Calculated properties

crystal; space group; case; method; remark; result; experiment
Au3Ag3Sn2; Pmm2; -; revPBE; -; mean atomic volume 20.7 Å³ per atom; -
Sr2TiNbO6; Fm-3m, #225; uniaxial [110] strain of +1.5%; DFT (PBEsol); -; mean atomic volume 12.5 Å³ per atom; -
EuIr3Ge7; R-3c, #167; -; PBE+U; -; mean atomic volume 17.7 Å³ per atom; -
Al4P2AsSb; R3m; -; PBEsol+D3; -; mean atomic volume 23.0 Å³ per atom; -
Ta2WMoP4; Pm, #6; -; DFT (PBEsol); -; electronic DOS in a window of about ±0.2 eV centered on the Fermi energy 0.468 states/eV per atom; -
HfSc; Cmmm, #65; -; DFT (PBE); -; "mass per unit volume 7.991 g/cm³; mean nearest-neighbour distance 3.105 Å; a 3.250 Å; b 5.291 Å; lattice constant c 5.400 Å; ⟨dNN⟩ (Sc site, 10-fold coordination) 3.152 Å"; -
rock-salt BaS; Fm-3m; -; GW (G0W0@PBE); -; theoretical lowest direct bandgap 3.655 eV; smallest direct gap 3.94 eV (NaCl structure, 2 K, at X)
In3Ga; Cmmm, #65; (100) biaxial strain, ε = -4.5%; DFT (PBE); -; "electronic DOS in a window of about ±0.2 eV centered on the Fermi energy 0.455 states/eV per atom; average Fermi velocity 10.93 10⁵ m/s"; -
Pt2NiAg2Cu7; Pmm2, #25; -; EAM (force field); -; bulk modulus B0 121 GPa; -
SiO2 (silica); C2/c, #15; +1.6% biaxial (010) strain at constant perpendicular cell length; HSE06 hybrid DFT; -; theoretical lowest direct bandgap 7.230 eV; unstrained SiO2 (P42/mnm): optical gap 8.75 eV (single crystal, 290 K, optical absorption threshold)
NbTa2O6; P-3m1; +2.4% biaxial strain in the (0001) plane; r2SCAN meta-GGA; -; theoretical electronic band gap 0.00 eV; -
KF; Fm-3m; at 5 GPa; GW (G0W0@PBE); -; theoretical lowest direct bandgap 10.46 eV; KF (rocksalt, Fm-3m) at ambient pressure: band gap 10.7 eV
Zr2Co2BiSb; R3m, #160; -; GW (G0W0@PBEsol); -; theoretical lowest direct bandgap 1.248 eV; -
gamma''-NbNi3; I4/mmm, #139; -; DFT (PBE); -; "electronic DOS in a window of about ±0.2 eV centered on the Fermi energy 0.434 states/eV per atom; average Fermi velocity 3.916 10⁵ m/s; direction-averaged ωp 4.088 eV; in-plane Drude plasma frequency 4.446 eV; ħω_p,c 3.255 eV; ρ × λ (directional average) 13.64 10⁻¹⁶ Ω m²"; -
Ti2CrN3; Immm, #71; (001) biaxial strain, ε = +1.6%; DFT (PBEsol); -; "electronic DOS in a window of about ±0.2 eV centered on the Fermi energy 0.393 states/eV per atom; DOS spin polarization near EF -16.44 %; largest local spin magnetic moment μ_spin 2.013 μB; strain energy Es 7.384 meV atom⁻¹; mean in-plane normal stress in the tension-positive convention 8.677 GPa"; -
YGaO3; R32, #155; -; DFT (PBEsol); doubtful; hole effective mass (harmonic mean over directions) 1.984 mₑ; -
ScGaAl2N4; P2/m, #10; -; PET-MAD-S 1.6 (machine-learned potential); -; bulk modulus B0 243 GPa; -
wurtzite silicon carbide; -; (10-10) biaxial strain, ε = +0.75%; Vashishta (force field); -; mean atomic volume 10.3 Å³ per atom; unstrained SiC (P63mc): volume 10.34 Å³/atom (diffraction)
CaZrCSe; P3m1, #156; -; r2SCAN+SOC; -; heat of formation -0.66 eV/atom; -
Hf2GeSiO8; I-4m2, #119; fixed Hf2SnSiO8 cell; DFT (PBEsol); -; "mean nearest-neighbour distance 1.793 Å; ⟨dNN⟩ (Ge site, 4-fold coordination) 1.775 Å"; -
B2 TiCu; Pm-3m; -; PET-OMat-S (machine-learned potential); -; mean atomic volume 14.6 Å³ per atom; TiCu (P4/mmm): volume 14.08 Å³/atom (diffraction)
Ni3Ag3Sn2; P-4m2, #115; -; DFT (PBE); -; electronic DOS in a window of about ±0.2 eV centered on the Fermi energy 0.566 states/eV per atom; -
Al2AsP; R3m, #160; (11-20) biaxial strain, ε = +0.5%; DFT (PBEsol); -; theoretical lowest direct bandgap 2.062 eV; -
BaBiO2Cl; Cmcm, #63; -; HSEsol; -; theoretical electronic band gap 4.40 eV; band gap 3.71 eV (powder, UV-vis diffuse reflectance)